Simulation summary

TiLuO<sub>3</sub> [Pnma]; r²SCAN+U; theoretical direct band gap: 1.36 eV
MgCu4Sn-type Ni<sub>4</sub>MgPr; DFT-r2SCAN (remark: 4f moments left out); net magnetization: 0.12 μ_B/atom
Cu<sub>2</sub>TlTe<sub>2</sub> [I4/mmm]; r²SCAN+rVV10; ΔE<sub>f</sub>: -0.18 eV/atom [measured: formation enthalpy = -94.3 kJ/mol (298 K, EMF)]
NaGeClF2 [P21/m]; an optimally tuned hybrid (PBE-based); optimally tuned short-range exact-exchange fraction: 41.6 %; spatial spread of the Wannier orbital on which the hybrid functional is tuned: 1.38 Å²
AuKSe [Cmcm]; DFT-r2SCAN; average volume per atom: 30.0 Å^3/atom [measured: volume = 29.27 Å³/atom (diffraction)]
VBaN<sub>2</sub> [Cmce]; DFT-r2SCAN; proportion of heat-carrying phonon scattering due to four-phonon interactions in an r2SCAN BTE calculation at room temperature: 8 %
PdCaP [P-6m2]; DFT-PBEsol; net magnetization: 0.00 μ_B/atom
K<sub>2</sub>MgTe<sub>2</sub>O<sub>6</sub> [R-3m]; DFT-HSE06; theoretical E<sub>gap</sub>: 5.11 eV